Calculated properties

## Ta₇Co₆ μ phase
rSCAN results
density of states within about 0.4 eV of the Fermi level: 0.979 states/eV per atom

## Nb₂Co₃Zn₂ (R3̄m), spin-polarized, FM
DFT (LDA) results
density of states within about 0.4 eV of the Fermi level: 0.606 states/eV per atom
spin polarisation near the Fermi level: 8.53 %
largest spin moment on one atom: 0.576 μB

## C₆GeSi₅ (P3m1)
DFT-PBEsol results
density of states within about 0.4 eV of the Fermi level: 0.129 states/eV per atom

## La₃In₃ZrTe₈ (R3̄m), cell parameters taken from Y₃In₃ZrTe₈
AM05 results
density of states within about 0.4 eV of the Fermi level: 0.142 states/eV per atom

## ScFeGe (I4/mmm), AFM stacking of FM (100) layers
AM05 results
density of states within about 0.4 eV of the Fermi level: 0.632 states/eV per atom
largest spin moment on one atom: 0.000 μB
experimental value: ScFeGe (hexagonal Fe2P-type, P-62m): ordered moment = 0.53 μB (single crystal, for Fe, 4 K, single-crystal neutron diffraction)

## HfV2C2 (C2/m), C2/m order
DFT-PBEsol results
density of states within about 0.4 eV of the Fermi level: 0.575 states/eV per atom
energy relative to the Immm order: 146.7 meV/atom

## SnSi₄C (P3m1)
r²SCAN+rVV10 results
density of states within about 0.4 eV of the Fermi level: 0.194 states/eV per atom

## Al3B4N6As (R3m)
hybrid DFT (HSE06) results
density of states within about 0.4 eV of the Fermi level: 0.039 states/eV per atom

## MgMnCu₄Zn₂ (P4/mmm)
SCAN results
density of states within about 0.4 eV of the Fermi level: 0.304 states/eV per atom
largest spin moment on one atom: 3.948 μB

## Y₆AsP₄Bi (C2/m), +1.6% strain applied along the [001] axis
hybrid DFT (HSE06) results
density of states within about 0.4 eV of the Fermi level: 0.079 states/eV per atom

## C₆H₁₄AgN₄O₁₂ (P1̄), (001) plane strained biaxially by +2%
vdW-DF3-opt2 results
remark: doubtful: the average over energy may be far from the value at the Fermi level itself, and can even change the other way
density of states within about 0.4 eV of the Fermi level: 0.096 states/eV per atom

## V₆Cr₅Ga (Immm)
hybrid DFT (HSE06) results
density of states within about 0.4 eV of the Fermi level: 0.640 states/eV per atom

## CrSbS₂ (C2/m)
HSE12s results
density of states within about 0.4 eV of the Fermi level: 0.132 states/eV per atom
largest spin moment on one atom: 2.988 μB

## Au₂Cu₇Sn₃ (P3m1)
DFT-PBEsol results
density of states within about 0.4 eV of the Fermi level: 0.337 states/eV per atom

## Hf₃TiBi₂As₂ (P3̄m1), P3̄m1 ordered phase, 50% dissimilar pairs
DFT-PBEsol results
density of states within about 0.4 eV of the Fermi level: 0.355 states/eV per atom
highest zone-centre vibration of the computed cell: 281.6 cm⁻¹
energy relative to the P3m1 order: 0.105 meV/atom

## Mo4Mn5CrNi2 (C2/m)
SOGGA results
density of states within about 0.4 eV of the Fermi level: 1.016 states/eV per atom